pyrite-type PtSb₂ / LAK / length of lattice vector a: 6.628 angstrom [experiment: a = 6.428 Å]
B2 ScRh (space group Pm-3m) / optB86b-vdW / length of lattice vector a: 3.202 angstrom [experiment: a = 3.206 Å (experimental lattice constant quoted from earlier work)]
rock-salt HfN (space group Fm3̄m) / revTPSS / length of lattice vector a: 4.522 angstrom [experiment: a = 4.52 Å (fcc)]
Cu2Sb-type Mn₂Sb / optB86b-vdW / length of lattice vector a: 3.889 angstrom / lattice constant c: 6.353 angstrom [experiment: a = 4.077, c = 6.545 Å (295 K, powder X-ray diffraction)]
SmAlO₃ perovskite / BEEF-vdW / length of lattice vector a: 5.363 angstrom / cell length b: 7.557 angstrom / lattice constant c: 5.333 angstrom [experiment: a = 5.29, b = 7.474, c = 5.291 Å (diffraction, on the paper's own axes)]
Fe2As (space group P4/nmm) / PBE+D3 / length of lattice vector a: 3.561 angstrom / lattice constant c: 5.829 angstrom [experiment: a = 3.628, c = 5.978 Å (295 K, powder X-ray diffraction)]
NaClO3 (space group P213) / BLYP / length of lattice vector a: 6.768 angstrom [experiment: a = 6.568 Å (298 K)]
CsCl-type ScIr / rev-vdW-DF2 / length of lattice vector a: 3.208 angstrom [experiment: a = 3.205 Å (CsCl type)]